First-principles data

PbGa2ZrO6 (space group R32) by revPBE => calculated VBM–CBM gap 1.83 eV
tetragonal GeZr2SiO8 (space group I-4, No. 82) by SevenNet-0 (machine-learned potential) => ΔEf -2.79 eV/atom
orthorhombic TaWMo (space group Fmm2, No. 42), +1.5% biaxial strain parallel to (001) by MACE-MPA-0 (machine-learned potential) => volume 16.9 A^3/atom
Heusler Rh2MnSi by PET-OMat-S (machine-learned potential) => bulk modulus B 203 GPa
tetragonal Ni4AgCuSn2 (space group P4/mmm, No. 123) by PBEsol => C33 170.3 GPa, C44 95.97 GPa, Hill-averaged Poisson ratio 0.391, isotropic aggregate VP 4.664 km/s, polycrystalline transverse sound velocity 1.973 km/s, Debye characteristic temperature from elastic data 279.1 K
GaSe, ultrathin sheet, fixed GaTe cell by PBE+D3(BJ) => electron affinity (EA) 5.21 eV
Sc2LuAlO6 (space group R3) by PBE => ΔEf -3.31 eV/atom
hexagonal CoSe (space group P63/mmc, No. 194), under uniaxial strain of -1.2% in the [0001] direction by PBEsol => calculated VBM–CBM gap 0.00 eV
ScGaAl2N4 (space group P3m1) by PBEsol => hole effective mass (harmonic mean over directions) 0.780 m₀
Heusler Rh2CuSn, +3.6% biaxial strain parallel to (001) by LDA => electronic density of states near the Fermi level (within about 0.2 eV) 0.353 states/eV per atom, mean Fermi velocity ⟨vF⟩ 5.722 10⁵ m/s, energy relative to the unstrained structure 22.64 meV atom⁻¹, average in-plane normal stress (+ tensile, − compressive) 7.504 GPa
Zr2SeTe3 (space group P3m1), +1% biaxial strain in the (0001) plane by rev-vdW-DF2 => cell length a 3.892 Å, calculated density 6.040 g/cm^3, mean nearest-neighbour (NN) spacing 2.859 Å, min. Zr–1NN distance 2.720 Å, first-shell Zr bond distance (max.) 2.963 Å
monoclinic Bi2SeTe2 (space group Cm, No. 8) by r²SCAN+D3(BJ) => minimum Bi–neighbor distance d_min 2.756 Å
siderite (FeCO3) (space group R-3c, No. 167) by LDA (remark: not the ground state) => net magnetization 0.00 μB per atom
rock-salt KCl (space group Fm-3m) by LDA => Hill-averaged Poisson ratio 0.295, isotropic aggregate VP 4.305 km/s, polycrystalline transverse sound velocity 2.322 km/s, Debye characteristic temperature from elastic data 254.8 K [experiment: Poisson's ratio 0.29 (rocksalt), longitudinal speed of sound 3.92 km/s (298 K), transverse speed of sound 2.17 km/s (from the shear modulus and density), Debye temperature 227 K (298 K, calorimetric, room temperature fit)]
GaTe, sheet by PBE => mean in-plane stiffness (2D Young's modulus) 53.84 N/m
rhombohedral InGa6P2Sb5 (space group R3m, No. 160) by PBEsol => ΔEf -0.11 eV/atom
tetragonal K2HgO2 (space group I4/mmm, No. 139), under uniaxial strain of +0.5% in the [110] direction by PET-OMat-S (machine-learned potential) => energy relative to the unstrained structure 0.061 meV atom⁻¹, uniaxial stress σ (positive in tension) 0.172 GPa
L11 NiCu by PBEsol => volume 10.8 A^3/atom
trigonal MgAl2CGe (space group P3m1, No. 156), under uniaxial strain of -1.2% in the [0001] direction by LDA => electronic density of states near the Fermi level (within about 0.2 eV) 0.173 states/eV per atom, energy relative to the unstrained structure 0.549 meV atom⁻¹, uniaxial stress σ (positive in tension) -1.212 GPa
trigonal In3Ga5N8 (space group P3m1, No. 156) by PET-MAD-S 1.6 (machine-learned potential) => ΔEf -0.39 eV/atom
monoclinic Sn2C3Si3 (space group Pm, No. 6) by PBE => volume 17.3 A^3/atom
ZB GaAs, -0.8% biaxial strain parallel to (001) by PW91 (remark: without LO-TO splitting) => top zone-centre optical mode 258 1/cm [experiment: unstrained GaAs (F-43m): highest zone-centre phonon 269.1 cm⁻¹ (polycrystal, 295 K, micro-Raman)]
B2 LuAu by PBE+D3(BJ) => volume 21.3 A^3/atom [experiment: volume 21.35 Å³/atom (diffraction)]
KAu3S2 (space group C2/m), -2.25% biaxial strain in the (001) plane, other dimensions held by PBE (remark: doubtful) => hole effective mass (harmonic mean over directions) 0.346 m₀